Simulation summary

compound & symmetry & system & method & remark & result & experiment \\
\hline
Ti3PtSi4 & Pm & +2% biaxial strain in the (001) plane, other dimensions held & DFT (PBE) & - & calculated bandgap 0.00 eV & - \\
D03 Mn3Ge & - & - & revTPSS & doubtful & DOS within ~0.2 eV of EF 0.629 states/eV per atom; average band velocity magnitude at EF 1.955 10⁵ m/s; spin polarisation near the Fermi level 97.57 %; largest local spin magnetic moment μ_spin 2.844 μ_B & Mn3Ge (D0_19, P63/mmc): ordered moment = 2.4 μB (for Mn, 77 K, composition Mn3.4Ge) \\
tetragonal TaCo2Al & P4/mmm & ferromagnetic & DFT (r2SCAN) & - & net magnetization 0.50 Bohr magnetons per atom & TaCo2Al (L2_1, Fm-3m): saturation moment per atom = 0.375 μB \\
Ir2ZnB2 & I4/mmm & -3.6% biaxial strain in the (001) plane & DFT (PBE) & - & atomic volume 11.1 Å³ per atom & unstrained Ir2ZnB2 (I4/mmm): volume = 11.08 Å³/atom (diffraction) \\
trigonal Te & P3121 & +2.25% uniaxial strain along [1-100] & PET-OMAD-S (machine-learned potential) & - & lowest ω_opt(Γ) (< 0 if imaginary) 65.63 cm⁻¹ & - \\
monoclinic lanthanum disilicate (La2Si2O7) & P21/m & (001) biaxial strain, ε = +0.5% & hybrid DFT (HSE06) & - & calculated bandgap 6.68 eV & - \\
trigonal SnGeSi & P3m1 & ε_[11-20] = -3%, uniaxial & DFT (LDA) & - & DOS within ~0.2 eV of EF 0.042 states/eV per atom & - \\
orthorhombic Nb2Ru4CuAl3 & Amm2 & biaxially strained by +1.6% in the (010) plane, cell otherwise fixed & DFT (LDA) & - & calculated bandgap 0.00 eV & - \\
tetragonal SrCaCr2O4 & I4/mmm & - & DFT (PBE) & not the ground state & ρ_calc 4.676 g/cm³; mean distance to the closest neighbouring atom 2.117 Å; lattice parameter along the a axis 5.532 Å; cell parameter along the c axis 6.862 Å; average distance from the Cr site to its 4 nearest neighbors 1.956 Å & - \\
fluorite-type CoSi2 & Fm-3m & - & DFT (PBEsol) & - & atomic volume 12.5 Å³ per atom & volume = 12.87 Å³/atom (diffraction) \\
rhombohedral Bi2RuFeO6 & R3 & ε_[0001] = +1.6%, uniaxial & DFT (PBE) & - & DOS within ~0.2 eV of EF 0.668 states/eV per atom; spin polarisation near the Fermi level 1.14 %; largest local spin magnetic moment μ_spin 3.682 μ_B; strain energy Es 0.536 meV atom⁻¹; applied uniaxial stress (σ > 0 for tension) 1.045 GPa & - \\
rhombohedral C3Si2 & R3m & (0001) biaxial strain, ε = +0.5% & PET-OMAD-S (machine-learned potential) & - & strain energy Es 0.865 meV atom⁻¹; avg. in-plane stress (+ = tension) 2.840 GPa & - \\